Calculations on a sheet of WSSe with PET-OMat-S+D3(BJ) (machine-learned potential) yield a lowest ω_opt(Γ) (< 0 if imaginary) of 199.1 cm-1.
With MACE-MPA-0 (machine-learned potential), we obtain for NiPd (P-6m2, #187) a B_0 of 168 GPa.
With SCAN, we obtain for Sc3CdC (Pm-3m, #221) a calculated E_g of 0.00 eV.
With GFN1-xTB (tight binding), we obtain for β-Ga2O3 ((100) biaxial strain, ε = +2%) a cell volume per atom of 11.4 Å^3/atom. Experiment gives unstrained Ga2O3 (C2/m) a volume of 10.44 Å³/atom (273 K, diffraction).